| crystal | space group | method | remark | EPC constant λ | transport electron-phonon coupling constant λtr along a | transport electron-phonon coupling strength λtr for current along c | ωln (log-averaged phonon frequency) [meV] | experiment |
|---|---|---|---|---|---|---|---|---|
| tetragonal LaOs2Si2 | I4/mmm | r2SCAN | not checked against measurements | 0.262 | 0.284 | 0.295 | 17.3 | - |
| hexagonal close-packed Pb | - | RPBE | not checked against measurements; the phonons aren't converged; the lattice has imaginary phonons at 295 K in one or more functionals | 1.60 | 1.40 | 1.38 | 4.33 | Pb (Fm-3m): electron–phonon coupling constant 1.55 (inversion of superconducting tunnelling spectra) |
| tetragonal SrAg2Si2 | I4/mmm | r2SCAN | not checked against measurements | 0.258 | 0.273 | 0.250 | 18.4 | - |
| Ta3B2 | P4/mbm | r2SCAN + SOC | not checked against measurements | 0.202 | 0.211 | 0.204 | 26.7 | - |